VOF3 [P21/c]
functional: HSE
high-frequency dielectric constant: 2.50
RI: 1.58
optical birefringence: 0.037
reflectivity below the band gap: 0.051
α$_{el}$: 5.05 Å³ per formula unit

monoclinic Ge$_{2}$P$_{2}$S$_{6}$ [Pc, #7]
functional: r2SCAN and r2SCAN+rVV10
high-frequency dielectric constant: 6.33
ionic contribution to the dielectric constant: 7.04
RI: 2.52
optical birefringence: 0.276
reflectivity below the band gap: 0.186
α$_{el}$: 34.8 Å³ per formula unit

M'-type YTaO$_{4}$
functional: r²SCAN
high-frequency dielectric constant: 4.30
ionic contribution to the dielectric constant: 11.5
RI: 2.07
optical birefringence: 0.087
reflectivity below the band gap: 0.122
α$_{el}$: 9.21 Å³ per formula unit

Cs2PtI6 [Fm-3m]
functional: HSE
high-frequency dielectric constant: 4.78
RI: 2.19
optical birefringence: 0.000
reflectivity below the band gap: 0.139
α$_{el}$: 48.4 Å³ per formula unit

monoclinic KH$_{2}$PO$_{2}$ [C2/c, #15]
functional: HSE
high-frequency dielectric constant: 2.26
RI: 1.50
optical birefringence: 0.023
reflectivity below the band gap: 0.040
α$_{el}$: 5.96 Å³ per formula unit

α-BeH$_{2}$ [Ibam, #72]
functional: HSE
high-frequency dielectric constant: 3.11
RI: 1.76
optical birefringence: 0.041
reflectivity below the band gap: 0.076
α$_{el}$: 2.30 Å³ per formula unit
expt.: BeH2 (phase not stated): refractive index 1.648 (at 589 nm)

orthorhombic LaInTe$_{2}$ [Amm2, #38]
functional: r2SCAN and r2SCAN+rVV10
high-frequency dielectric constant: 19.4
RI: 4.40
optical birefringence: 1.448
reflectivity below the band gap: 0.397
α$_{el}$: 25.5 Å³ per formula unit
frequency of the highest polar LO mode: 168 1/cm

Sr4CrTaO8 [Cmmm]
functional: r2SCAN+U and HSE06
high-frequency dielectric constant: 3.95
ionic contribution to the dielectric constant: 14.1
RI: 1.99
optical birefringence: 0.013
reflectivity below the band gap: 0.109
α$_{el}$: 23.0 Å³ per formula unit

wurtzite-derived Mg$_{2}$PN$_{3}$
functional: HSE
high-frequency dielectric constant: 3.90
RI: 1.97
optical birefringence: 0.027
reflectivity below the band gap: 0.107
α$_{el}$: 7.59 Å³ per formula unit

monoclinic AgMo$_{3}$O$_{6}$(PO$_{4}$)$_{2}$ [P2$_{1}$/m, #11]
functional: HSE
high-frequency dielectric constant: 3.93
RI: 1.98
optical birefringence: 0.274
reflectivity below the band gap: 0.109
α$_{el}$: 30.3 Å³ per formula unit

CaLa4Si3O13 [P63]
functional: r²SCAN
high-frequency dielectric constant: 3.54
ionic contribution to the dielectric constant: 13.7
RI: 1.88
optical birefringence: 0.021
reflectivity below the band gap: 0.093
α$_{el}$: 31.5 Å³ per formula unit
expt.: CaLa4Si3O13 (P63/m): refractive index 1.857 (single crystal, in the basal plane, Nd-doped laser crystal)

orthorhombic BaZnO$_{2}$ [Pnma, #62]
functional: HSE
high-frequency dielectric constant: 3.70
RI: 1.92
optical birefringence: 0.070
reflectivity below the band gap: 0.100
α$_{el}$: 7.38 Å³ per formula unit

monoclinic Ni(VO)$_{2}$(PO$_{4}$)$_{2}$ [P2$_{1}$/c, #14]
functional: r2SCAN+U and HSE06
high-frequency dielectric constant: 3.66
ionic contribution to the dielectric constant: 5.08
RI: 1.91
optical birefringence: 0.159
reflectivity below the band gap: 0.098
α$_{el}$: 18.9 Å³ per formula unit

Ag2SO4 [I-42m]
functional: r²SCAN
high-frequency dielectric constant: 3.12
ionic contribution to the dielectric constant: 7.39
RI: 1.77
optical birefringence: 0.018
reflectivity below the band gap: 0.077
α$_{el}$: 10.4 Å³ per formula unit
expt.: Ag2SO4 (Fddd): refractive index 1.758

rhombohedral Bi$_{3}$ScO$_{6}$ [R-3, #148]
functional: r²SCAN
high-frequency dielectric constant: 5.44
ionic contribution to the dielectric constant: 25.1
RI: 2.33
optical birefringence: 0.107
reflectivity below the band gap: 0.160
α$_{el}$: 22.9 Å³ per formula unit

kesterite Cu2ZnGeS4 [I-4]
functional: r²SCAN
high-frequency dielectric constant: 8.22
ionic contribution to the dielectric constant: 2.19
RI: 2.87
optical birefringence: 0.009
reflectivity below the band gap: 0.233
α$_{el}$: 25.0 Å³ per formula unit
expt.: refractive index 2.65 (at 886 nm, variable-angle spectroscopic ellipsometry); Cu2ZnGeS4 (phase not stated): electronic permittivity 6.3 (Sellmeier extrapolation to infinite wavelength, spectroscopic ellipsometry)